Calculations on CoIr₃Ni₂Si₃ (space group P3m1, trigonal) with MACE-MPA-0 (machine-learned potential) (remark: without LO-TO splitting) yield a top optical phonon of 367 cm⁻¹.
With PET-MAD-S 1.6 (machine-learned potential), we obtain for a 2D slab of ZrTiSe₄ (+1% biaxial strain in its plane) an energy relative to the unstrained cell of 2.104 meV/atom and a mean in-plane stress, positive in tension of 0.842 N/m.
Calculations on WSSe (space group P6̄m2, hexagonal) (-2% biaxial strain in the (0001) plane) with SevenNet-0+D3(BJ) (machine-learned potential) yield a volume of 18.3 Å³ per atom.
With PBEsol, we obtain for Bi₃AlO₆ (space group R3, rhombohedral) (remark: without LO-TO splitting) a top optical phonon of 591 cm⁻¹.
With PBE, we obtain for Co2CuAg (space group P3m1) a calculated band gap of 0.00 eV.
Calculations on AgGaSi (space group F4̄3m, cubic) with PBE yield a Young's modulus (Hill average) of 10.45 GPa and a Poisson's ratio (Hill average) of 0.475.
With PBEsol, we obtain for La₂MnAlO₆ (space group P4/mmm, tetragonal) (at 4 GPa) a volume of 10.8 Å³ per atom.
With MACE-MPA-0 (machine-learned potential), we obtain for Al₂CS (space group R3m, rhombohedral) (-2.4% biaxial strain in the (0001) plane) an energy relative to the unstrained cell of 17.85 meV/atom and a mean in-plane stress, positive in tension of -8.005 GPa.
With PBE, we obtain for TaMo₃ (space group Cmmm, orthorhombic) an energy of formation of -0.07 eV per atom.
With PBE, we obtain for HfNi2Si2 (space group I4/mmm) (at 3 GPa) a density of states within about 0.2 eV of the Fermi level of 0.521 states/eV per atom.
With LDA, we obtain for Li₃Au (space group Fm3̄m, cubic) a bulk modulus of 43 GPa.
With rev-vdW-DF2, we obtain for 1T-TiTe₂ (-0.8% biaxial strain in the (0001) plane) a density of states within about 0.2 eV of the Fermi level of 0.501 states/eV per atom, a mean Fermi velocity of 4.286 10⁵ m/s, an energy relative to the unstrained cell of 1.031 meV/atom and a mean in-plane stress, positive in tension of -0.767 GPa.
Calculations on TlVO₃ (space group Pbcm, orthorhombic) with PBE+U yield a lattice constant a of 5.595 Å, a lattice constant b of 11.11 Å and a lattice constant c of 5.833 Å. Experimentally, it has a = 5.16, b = 11.22, c = 5.73 Å (X-ray diffraction, on the paper's own axes).
Calculations on YNbO₄ (space group Cmmm, orthorhombic) (at 7.5 GPa) with PBE0@PBE yield a calculated band gap of 5.05 eV. In experiments on YNbO4 (C2/c) at ambient pressure, the band gap is 4.1 eV.
Calculations on Li₂TaNbO₆ (space group R3, rhombohedral) (+1.2% uniaxial strain along [0001]) with PBEsol yield a hole mass (harmonic mean over directions) of 1.943 m_e, an energy relative to the unstrained cell of 0.880 meV/atom and a uniaxial stress, positive in tension of 2.538 GPa.
With PBE, we obtain for In2GaAlO6 (space group P-6m2) (+0.5% biaxial strain in the (0001) plane) a lowest optical phonon at the zone centre (negative if imaginary) of 85.36 cm⁻¹ and a mean electronic relative permittivity of 4.309.
Calculations on Fe₃Ni₂₀B₆ (space group Fm3̄m, cubic) with PBE yield a largest spin moment on one atom of 3.140 μB.
Calculations on WHfSi₂O₈ (space group Pm, monoclinic) with PBE yield a volume of 10.0 Å³ per atom.
With MACE-MPA-0 (machine-learned potential), we obtain for Cd₂AsI (space group P6̄m2, hexagonal) an energy of formation of -0.21 eV per atom.
With PBE, we obtain for LiCe₂ZnIn₂ (space group P6̄m2, hexagonal) a net moment of 0.28 μB per atom.
With HSE06, we obtain for zinc-blende GaSb a calculated band gap of 0.68 eV. In the lab, it shows a band gap of 0.67 eV (zincblende, 300 K).
With r2SCAN, we obtain for InSnTe₂ (space group P4/mmm, tetragonal) (+0.5% biaxial strain in the (001) plane) a lowest optical phonon at the zone centre (negative if imaginary) of 28.90 cm⁻¹.
With PET-MAD-S 1.6+D3(BJ) (machine-learned potential), we obtain for YInN₂ (space group P4/nmm, tetragonal) (-0.8% uniaxial strain along [110]) a volume of 13.5 Å³ per atom.
Calculations on Rb₆ClBr₅ (space group C2/m, monoclinic) (+0.5% biaxial strain in the (100) plane) with r2SCAN yield a longest distance from Rb to its first shell of neighbours of 4.177 Å and a strain normal to the (100) plane of -0.319 %.
With SevenNet-l3i5 (machine-learned potential), we obtain for PtAgCuAl (space group Pmmm, orthorhombic) a volume of 14.8 Å³ per atom.
Calculations on AuAg₃In₂ (space group P6̄m2, hexagonal) (+1.2% biaxial strain in the (0001) plane) with r2SCAN+D3(BJ) yield a density of states within about 0.2 eV of the Fermi level of 0.212 states/eV per atom.
Calculations on Sc2GeTiO7 (space group Cm) with PBE (remark: doubtful) yield a hole mass (harmonic mean over directions) of 4.230 m_e.
With PW91, we obtain for LaH2F (space group P6/mmm) an energy of formation of -1.68 eV per atom.
Calculations on VNbC₂ (space group P6̄m2, hexagonal) (-4.5% biaxial strain in the (0001) plane, other dimensions held) with PBE yield a density of states within about 0.2 eV of the Fermi level of 0.767 states/eV per atom, a mean Fermi velocity of 3.101 10⁵ m/s, a spin polarisation near the Fermi level of -2.32 %, a largest spin moment on one atom of 0.366 μB, an energy relative to the unstrained cell of 95.04 meV/atom and a mean in-plane stress, positive in tension of -34.07 GPa.
Calculations on MoRu₂Al (space group Fm3̄m, cubic) (at 3 GPa) with r2SCAN+rVV10 yield a volume of 13.8 Å³ per atom.
Calculations on InGaAlP3 (space group Imm2) with PBE yield a lowest optical phonon at the zone centre (negative if imaginary) of 75.09 cm⁻¹, a mean electronic relative permittivity of 10.00 and a long-wavelength refractive index (mean over directions) of 3.162.
Calculations on Ba₂PCl (space group R3̄m, rhombohedral) (+0.8% uniaxial strain along [11-20]) with revPBE+D3(BJ) yield a calculated smallest direct gap of 1.263 eV.